Calculated properties

Task: estimate the r2SCAN+rVV10 result for Mo$_{7}$S$_{14}$Sb$_{8}$ in P3.
Answer: calculated bandgap energy 0.48 eV

Q: What does r²SCAN give for Al$_{3}$Ge$_{2}$K$_{3}$LiNa$_{3}$O$_{12}$ in P1?
A: The theoretical density is 3.08 g/cm³, the ΔE vs. competing phases is 54 meV/atom and the cohesive energy (E$_{coh}$) is 4.85 eV per atom.

Q: What does r²SCAN give for Ti2Fe3Co8Si3 in P4/mmm?
A: The net magnetic moment μ is 1.24 Bohr magnetons per atom.

Task: estimate the r²SCAN result for the ordered Hg$_{0.25}$Zn$_{0.75}$O(120) surface in Pmn2$_{1}$.
Answer: specific surface energy 0.87 J m⁻²

Q: What does r²SCAN give for MoNd$_{2}$O$_{14}$Te$_{4}$ in P$\bar{1}$?
A: The theoretical density is 5.49 g/cm³ and the ΔE vs. competing phases is 4 meV/atom.

Task: estimate the HSE06 with spin-orbit coupling result for LiMgSe$_{3}$Y in C2/m.
Answer: calculated bandgap energy 2.53 eV

Q: What does r²SCAN give for Li$_{2}$N$_{5}$Ti$_{4}$ in P$\bar{3}$m1?
A: The bulk modulus K is 190 GPa.

Task: estimate the HSE06 result for Ag2ZnO4 in Fddd.
Answer: calculated direct gap E$_{g}$^dir 1.83 eV and calculated energy gap including spin-orbit interaction 1.69 eV

Task: estimate the r²SCAN result for GeMn$_{8}$ in Cmcm.
Answer: net magnetic moment μ 0.00 Bohr magnetons per atom

Q: What does r²SCAN give for AgMoO$_{8}$TeV in P2$_{1}$/c?
A: The shear modulus G is 15 GPa and the E is 38 GPa.

Task: estimate the r²SCAN result for ScHfRe3Al in R3m.
Answer: theoretical density 13.19 g/cm³, ΔE vs. competing phases 29 meV/atom, cohesive energy (E$_{coh}$) 6.57 eV per atom and DOS(E$_{F}$) 0.50 per eV per atom

Q: What does r²SCAN give for the Mo$_{2}$Tc$_{2}$Ti$_{3}$(10$\bar{1}$0) surface in R$\bar{3}$m?
A: The vacuum work function is 3.86 eV.

Task: estimate the r²SCAN result for pyrochlore Lu$_{2}$O$_{7}$Pt$_{2}$.
Answer: shear modulus G 110 GPa and E 282 GPa

Q: What does r²SCAN give for NOSn$_{2}$Zr$_{3}$ in P2/m?
A: The bulk modulus K is 132 GPa.

Task: estimate the r²SCAN result for Sr4HfIr2TaO12 in P-1.
Answer: cell volume per atom 12.8 Å³ per atom

Q: What does r2SCAN+D4 give for Mo$_{4}$S$_{35}$ in P$\bar{1}$?
A: The surface area fraction of the dominant form on the equilibrium crystal shape is 62 % and the nanoparticle formation energy (size 5 nm) is -0.192 eV per atom.

Q: What does r²SCAN give for DySbTe in P4/nmm (remark: 4f moments left out)?
A: The net magnetic moment μ is 0.00 Bohr magnetons per atom.

Q: What does r²SCAN give for HfMgS$_{2}$ in P6$_{3}$/mmc?
A: The clamped-ion permittivity ε$_{∞}$ computed with the r2SCAN functional is 12.64.

Q: What does r²SCAN give for the O$_{13}$Sn$_{5}$ZnZr(40$\bar{3}$) surface in C2/m (remark: may be polar)?
A: The specific surface energy is 1.16 J m⁻².

Task: estimate the QSGW with the vertex result for BiRuS in P2$_{1}$/c.
Answer: vertex-corrected QSGW band gap 0.60 eV and minimum direct band gap from QSGW with vertex corrections 0.76 eV

Task: estimate the r2SCAN+rVV10 result for La$_{2}$O$_{7}$Th$_{2}$ in Fd$\bar{3}$m.
Answer: net magnetic moment μ 0.00 Bohr magnetons per atom

Task: estimate the r²SCAN result for NiGaSi in Pnma.
Answer: shear modulus G 81 GPa and E 204 GPa

Q: What does r²SCAN give for the Al$_{7}$GaLa$_{7}$O$_{24}$Sr(21$\bar{3}$1) surface in R3?
A: The specific surface energy is 1.60 J m⁻².

In experiments on RuAl2 (Fddd), the band gap is 0.3 eV (polycrystal, 95% dense, Arrhenius fit of resistivity above 500 K).
Task: estimate the HSE06 result for RuAl2 in P6222.
Answer: calculated bandgap energy 0.69 eV